Calculations on orthorhombic Sr4Co6SeO16 (space group No. 42) with PBE+U yield a V/N of 17.2 Å^3/atom. With PBE+D3(BJ), we obtain for monoclinic LuNbSe6 (lutetium niobium selenide) (space group No. 6) (under 2 GPa pressure) a V/N of 21.4 Å^3/atom. Calculations on Ru7Co (space group P4/mmm) (-0.8% uniaxial strain along [001]) with DFT (r2SCAN) yield a V/N of 13.1 Å^3/atom. Calculations on hexagonal Mg-Lu-Sc compound Mg6LuSc (space group No. 187) with DFT (PBE) (remark: doubtful: the cell isn't fully relaxed) yield a V/N of 24.0 Å^3/atom. With PET-OMat-S (machine-learned potential), we obtain for cubic Mg (space group No. 225) a V/N of 22.8 Å^3/atom. When Mg (P63/mmc) is measured, the volume is 23.79 Å³/atom (diffraction). With rev-vdW-DF2, we obtain for Y6AlGaC2 (space group Fm-3m) a V/N of 23.0 Å^3/atom. With DFT (PBEsol), we obtain for Sr4AlGa3Si4H4 (space group P3m1) a V/N of 18.1 Å^3/atom. With DFT-LDA, we obtain for Sb (space group Pm-3m) a V/N of 28.4 Å^3/atom. In experiments on it, the volume is 31.55 Å³/atom (diffraction).